Calculated properties

| Crystal | Symmetry | System | Functional | Atomic volume [Å³/atom] | experiment |
|---|---|---|---|---|---|
| TiGe3O8 | Pmmm, #47 | - | GGA-PBE | 10.0 | - |
| ZrHfSO | P3m1, #156 | - | LDA | 14.0 | - |
| InSb | - | - | RPBE | 38.2 | volume = 33.85 Å³/atom (diffraction) |
| Ta2TiN3 | P-6m2 | at 4 GPa | BLYP | 10.8 | - |